Computed values

formula	symmetry	case	functional	V/N [A^3/atom]	measured
hexagonal InScO3	P6_3/mmc, #194	-	MACE-MPA-0+D3(BJ) (machine-learned potential)	13	-
cubic SrTiO3	Pm-3m	+0.75% biaxial strain in the (111) plane	DFT (PBEsol)	12	unstrained SrTiO3 (Pm-3m): volume = 11.85 Å³/atom (diffraction)
defect stannite ZnGa2Se4	-	-	PET-OMAD-S (machine-learned potential)	23	-
tetragonal MgCd2Mn3Te6	P4/mmm, #123	at 2 GPa	DFT (PBEsol)	24	-